Simulation summary

When LaAl (P63/mmc, #194) is calculated with LDA (remark: doubtful), the density of states within about 0.2 eV of the Fermi level is 0.893 states/eV per atom. We ran r²SCAN on Mg2Cd3Se2Te3 (Imm2, #44) (P = 8 GPa) (remark: without LO-TO splitting) and found that its top optical phonon is 346 cm-1. We ran HSE06 on Cd4ZnO5 (I4, #79) and found that its calculated smallest direct gap is 2.224 eV. As measured, Cd0.8Zn0.2O (alloy, Fm-3m) has an optical gap of 2.52 eV (film, Optical gap). When AuAs (P4/nmm) (on the lattice of InAs) is calculated with rVV10 (remark: without LO-TO splitting), the top optical phonon is 145 cm-1. When CaAl2GaSi (I4mm, #107) is calculated with PBEsol, the density is 3.345 g/cm³, the mean distance to the nearest neighbour is 2.649 Å, the lattice constant a is 4.199 Å, the lattice constant c is 10.80 Å and the mean distance from the Ca site to its 16 nearest neighbours is 3.317 Å. We ran HSE06 on ferroelectric lithium niobate (R3c, #161) (ε_biax = -2% in the (0001) plane) and found that its calculated band gap is 5.04 eV. Experiment gives unstrained LiNbO3 (R3c) a band gap of 4.0 eV (approximate). When BaPdGaSi2 (I4mm) is calculated with r²SCAN, the volume is 20.7 Å³/atom. When BaCu2GeS3Se (P1, #1) is calculated with r²SCAN+D3(BJ), the lowest optical phonon at the zone centre (negative if imaginary) is 24.81 cm⁻¹. When Hg8S3SeTe4 (P3m1, #156) is calculated with BLYP, the calculated band gap is 0.00 eV. When In2Al2As3Sb (Amm2, #38) is calculated with mBEEF, the calculated band gap is 0.26 eV. We ran HSE06 on Ir2PtCuAl2 (C2) and found that its energy of formation is -0.60 eV/atom. When RhIn2 (Fm-3m) is calculated with PET-OMAD-S (machine-learned potential), the shear modulus (Hill average) is 27.24 GPa, the Young's modulus (Hill average) is 74.95 GPa, the elastic constant C11 is 138.9 GPa, the elastic constant C12 is 81.59 GPa, the elastic constant C44 is 26.34 GPa and the Poisson's ratio (Hill average) is 0.376.